Calculated properties

We ran r2SCAN meta-GGA on Ba$_2$SrMg [P4/mmm] and found that its calculated band gap is 0.00 eV.
When Cd3S2Se [C2] is calculated with HISS+SOC, the calculated band gap is 1.66 eV.
When NbSeS$_4$ [C2/c] is calculated with HSE06+D3(BJ), the calculated band gap is 0.00 eV.
We ran HSE06 hybrid DFT on ScAlGe [P-62m] and found that its calculated band gap is 0.00 eV.
When RaNaSF [P4/nmm] is calculated with HISS, the calculated band gap is 4.51 eV.
We ran HSE06+D3(BJ) on tungstenite (WS$_2$) [P6$_3$/mmc] (pressure: 3 GPa) and found that its calculated band gap is 1.35 eV. Experimentally, WS2 (layered van der Waals crystal, P63/mmc) has a band gap of 1.4 eV (300 K, ionic liquid-gated ambipolar transistor transfer curves).
We ran WC on rhombohedral BaTiO3 [R3m] (+2.25% uniaxial strain along [11-20]) and found that its calculated band gap is 2.33 eV. When unstrained BaTiO3 (perovskite, P4mm) is measured, the band gap is 3.3 eV (approximate).
When SrCaPt$_2$Ga [Imm2] (-1.5% equibiaxial strain in (010), other strain components zero) is calculated with TM, the calculated band gap is 0.00 eV.
We ran HSE06 hybrid DFT on TiPtAuLi [I-4m2] (cell parameters taken from TiPtAuCu) and found that its calculated band gap is 0.00 eV.
When Mg2Hg3Se3Te2 [R3m] (+3% biaxial strain in the (0001) plane, other dimensions held) is calculated with DFT (PBEsol), the calculated band gap is 0.00 eV.
We ran DFT (PBEsol) on the silver scandium lead oxide AgScPbO4 [I-4, tetragonal] (in the unit cell of AgScGeO4) (remark: doubtful: the gap is so narrow that the bands may be crossed or inverted) and found that its calculated band gap is 0.06 eV.
When CaBaTi$_2$O$_6$ [Amm2] is calculated with WC, the calculated band gap is 1.99 eV.
We ran PBEsol+SOC on Ba$_2$CaS$_3$ [Immm] (cell parameters taken from Ba$_2$SrS$_3$) and found that its calculated band gap is 2.05 eV.
We ran HSE06 hybrid DFT on CuAlCl$_4$ [C2] and found that its calculated band gap is 4.67 eV. Measurements on CuAlCl4 (P-42c) find an optical gap of 4.39 eV (powder, diffuse reflectance).
When Mg$_3$Pb$_4$S$_7$ [R-3m] (uniaxial strain ∥ [0001]: +2.25%, transverse dimensions constant) is calculated with HSE06 hybrid DFT, the calculated band gap is 0.38 eV.
When Li4Cl3Br [Pm-3m] (+2.4% biaxial strain in the (001) plane, other dimensions held) is calculated with r2SCAN meta-GGA, the calculated band gap is 6.56 eV.
When ZrMoRu [I4mm] (on the lattice of ZrTaRu) is calculated with r2SCAN+SOC, the calculated band gap is 0.00 eV.
When GaS [R-3m] is calculated with rVV10, the calculated band gap is 1.02 eV. In experiments on GaS (3-layer polytype, R-3m), the band gap is 2.55 eV (film, room-temperature photoluminescence).
We ran r2SCAN+SOC on BaRhSnGe$_2$ [I4mm] (cell parameters taken from BaNiSnGe$_2$) and found that its calculated band gap is 0.00 eV.
When Zn$_3$S$_2$Se [Imm2] is calculated with HISS, the calculated band gap is 3.42 eV.
When GaAl$_4$N$_5$ [R3m] (pressure: 2 GPa) is calculated with HSE06 hybrid DFT, the calculated band gap is 4.13 eV.
We ran HSE06 hybrid DFT on Sc$_4$La [I4/m] and found that its calculated band gap is 0.00 eV.
We ran DFT-LDA on RhPtNiAl$_3$ [P3m1] ((0001)-plane biaxial strain: -1.5%) and found that its calculated band gap is 0.00 eV.
When Au3SiF7 [Cm] (on the lattice of Ag3SiF7) is calculated with r2SCAN meta-GGA, the calculated band gap is 0.00 eV.
We ran HSE06 hybrid DFT on Ruddlesden-Popper Ba2SnO4 [I4/mmm] (+4.5% uniaxial strain along [100]) and found that its calculated band gap is 4.17 eV.
When Ge$_2$MnSe$_4$ [R-3m] (pressure: 1 GPa) is calculated with rVV10, the calculated band gap is 0.00 eV.
We ran DFT (PBEsol) on SnGe [C2/m] (pressure: 6 GPa) and found that its calculated band gap is 0.00 eV.
We ran r2SCAN meta-GGA on GaGe2P [I-42d] and found that its calculated band gap is 0.70 eV.
We ran HSE06 hybrid DFT on ScHfIr$_2$ [Cmmm] and found that its calculated band gap is 0.00 eV.
We ran r2SCAN meta-GGA on GeO$_2$ [Ima2] and found that its calculated band gap is 4.44 eV. In experiments on GeO2 (rutile, P42/mnm), the band gap is 4.68 eV (10 K, optical absorption).
When Ru3NiAl4 [Pmmm] is calculated with HSE06 hybrid DFT, the calculated band gap is 0.00 eV.
We ran HSE06 hybrid DFT on SrCaF$_4$ [I4$_1$/amd] and found that its calculated band gap is 9.10 eV.